- Cs2Os2O9 in #8: DFT (r2SCAN) computed Eg^dir 1.94 eV
- Cr5F12 in #21: r2SCAN+U density 3.44 g/cm³, signed distance to the hull of all other phases (positive above) 85 meV/atom
- Rb2Mn3F6 in R-3m: r2SCAN+U (remark: the magnetic order is undecided) highest magnetic moment on any atom 4.59 μB, net magnetization 0.00 T, magnetic energy difference ΔE = E_other − EFM (lowest-energy other order) -92 meV per magnetic atom
- AlPO4 tridymite in #186: r2SCAN+U net magnetic moment μ 0.00 μ_B/atom
- Na4NiSbO6 in #5, double counting: following, kelvin: 600: PBEsol+DMFT at 600 K magnetic-ion share of the DOS at whichever edge of that gap has the smaller share 41 %
- Bi2WO6 in #29: HSE06+D3 computed energy band gap 3.32 eV
- infinite-layer SrFeO2: r2SCAN+U+rVV10 V/N 13.7 A^3/atom [expt.: volume 13.84 Å³/atom (diffraction)]
- Rb4OI2 in #139: r2SCAN+rVV10 computed energy band gap 1.20 eV